Computed values

LiPrW2O8 (P-1) by r2SCAN → mean atomic volume 13 Å³ per atom; vs expt.: volume = 12.93 Å³/atom (diffraction)
Sc2Si2O7 (P2_1/c) by HSE06 → calculated bandgap 6.7 eV